Simulation summary

Within r2SCAN+rVV10, tetragonal La₄OZn₂ (105) (space group I4/mmm) is found to have a surface energy of 1.0 J m-2.
Within r2SCAN meta-GGA, cubic Cu₄MgSr (100) (space group F-43m) is found to have a surface energy of 0.8 J m-2.
Within r2SCAN+rVV10, orthorhombic BrHgI (023) (space group Cmc2₁) is found to have a surface energy of 0.2 J m-2.
Within r2SCAN+rVV10, hexagonal RbS₄Sc₃ (space group P6₃/mmc) is found to have a bulk modulus B0 of 74 GPa.
Within RPBE, orthorhombic AsHf₃N (130) (space group Cmcm) is found to have an adsorption energy of atomic hydrogen at the GGA-RPBE level of -0.95 eV.
orthorhombic Bi₂CoDy₅ (space group Pnma) was studied in r2SCAN+rVV10, where its shear modulus equals 31 GPa and its modulus of elasticity equals 80 GPa.
Within r2SCAN meta-GGA, the (211) surface of Nb2Mo (space group I4/mmm) is found to have a surface energy of 2.8 J m-2.
tetragonal CoIr₈ (space group I4/mmm) was studied in r2SCAN meta-GGA, where its volume equals 14 Å³/atom.
orthorhombic Ag₂O₃Si (space group P2₁2₁2₁) was studied in r2SCAN meta-GGA, where its bulk modulus B0 equals 98 GPa.
Within r2SCAN+rVV10, In7TaSe20 (space group P1) is found to have a ΔEf of -0.4 eV/atom.
Within r2SCAN meta-GGA, trigonal GeSiTe₃ (space group P-31m) is found to have a volume of 30 Å³/atom.
The (211) surface of Mo3Zn2N (space group P4132) was studied in r2SCAN meta-GGA, where its workfunction equals 4.1 eV.
Within r2SCAN meta-GGA, Y2Co15Ga2 (space group R-3m) is found to have a mass density of 8.15 g/cm³, an energy relative to competing phases of 71 meV per atom, an energy of cohesion of 4.55 eV/atom and a total density of states (TDOS) at EF of 0.67 per eV per atom.
Within r2SCAN meta-GGA, tetragonal AuSn₃Sr (100) (space group I4mm) is found to have a surface energy of 0.5 J m-2.
monoclinic LaNb₃O₉ (space group C2/m) was studied in HSE06 hybrid DFT, where its computed band-gap energy equals 3.3 eV. In the lab, LaNb3O9 (perovskite) shows a band gap of 3.22 eV.
orthorhombic BN₂Ti₄ (space group Cmcm) was studied in r2SCAN meta-GGA, where its volume equals 11 Å³/atom.
Within r2SCAN meta-GGA, rhombohedral ErMo₆S₈ (10-11) (space group R-3) is found to have a surface energy of 0.6 J m-2.
tetragonal Hf₃Se₂ (space group I4/mmm) was studied in vdW-DF-cx, where its mass density equals 11.25 g/cm³, its energy relative to competing phases equals 45 meV per atom and its total density of states (TDOS) at EF equals 0.34 per eV per atom.
trigonal BaLi₂MnO₈V₂ (space group P-3) was studied in r2SCAN+U, where its ΔEf equals -2.6 eV/atom.
Within GGA-PBEsol, tetragonal As₄CaCo₄La (space group P4/mmm) is found to have a volume of 16 Å³/atom.
Within r2SCAN meta-GGA, tetragonal AsMg₃Rh₄ (116) (space group I4/mmm) is found to have a surface energy of 1.7 J m-2.
A Sc substitutional on Sn in cubic S₂Sn (space group Fd-3m) was studied in the study of a defect (r2SCAN, along one configuration coordinate), where its full width at half-maximum (FWHM) of the defect-related PL band at 300 K equals 0.44 eV and its Huang-Rhys factor of the defect equals 23.8.
tetragonal GeHg₂Se₄ (space group I-4) was studied in r2SCANh, where its computed band-gap energy equals 1.3 eV. As measured, GeHg2Se4 (I-4) has a band gap of 1.17 eV (low-temperature tetragonal).
cubic Cr₃Si (100) (space group Pm-3n) was studied in BEEF-vdW, on RPBE's structures, where its ΔE_ads of N* (DFT, BEEF-vdW) equals -1.47 eV.
Within HSE06 hybrid DFT, triclinic Ba₃O₆Sb₂ (space group P-1) is found to have a ΔEf of -2.2 eV/atom.
Within r2SCAN meta-GGA, orthorhombic AsTbTe (space group Pnma) is found to have an elongation of the crystal's equilibrium form of 1.02, an ECS flatness of 2.635, a fraction of the Wulff shape covered by the predominant {hkl} family of 55 %, a ⟨γ⟩_Wulff of 0.38 J m-2, a formation energy of a 5-nanometer particle of -1.247 eV/atom and a Wulff crystal sphericity of 0.74.
orthorhombic HfPtZn₂ (001) (space group Cmcm) was studied in r2SCAN meta-GGA, where its adsorption energy of the undissociated CH₄ molecule with the r²SCAN meta-GGA equals -0.20 eV.
Within r2SCAN+rVV10, tetragonal Bi₃Ca₅O (space group I4/mcm) is found to have a bulk modulus B0 of 42 GPa.
monoclinic Na₂Zn₂C₁₂O₁₂·2H₂O (space group P2₁/c) was studied in r2SCAN meta-GGA, where its mass density equals 2.54 g/cm³, its energy relative to competing phases equals 145 meV per atom and its energy of cohesion equals 5.32 eV/atom.
Mg2Pd10H (space group Cmm2) was studied in r2SCAN meta-GGA, where its net magnetization equals 0.0 μB per atom.
monoclinic AgGaS₃Zn (010) (space group Cm) (atoms: as cut) was studied in band alignment in G0W0 (on r2SCAN's bands), where its G0W0 ionization potential equals 5.93 eV and its G0W0 electron affinity equals 3.78 eV.
pyrochlore O₇Ti₂Y₂ was studied in HSEsol, where its ΔEf equals -3.6 eV/atom. As measured, it has a formation enthalpy of -3870 kJ/mol (powder, 298.15 K, oxide melt solution calorimetry).